Computed values

* monoclinic La4Al2O9 [#14], (011) facet: r2SCAN surface energy σ 1.12 J/m^2
* Nb2Se3 [P21/m]: r²SCAN+rVV10 volume 20.3 Å^3/atom [measured: volume = 20.02 Å³/atom (diffraction)]
* PbDy4Te3 [Cmmm]: r2SCAN E_form -1.39 eV atom⁻¹
* TaAs [I41md], (001) surface, slab: large: r2SCAN E_ad of O using r²SCAN -2.66 eV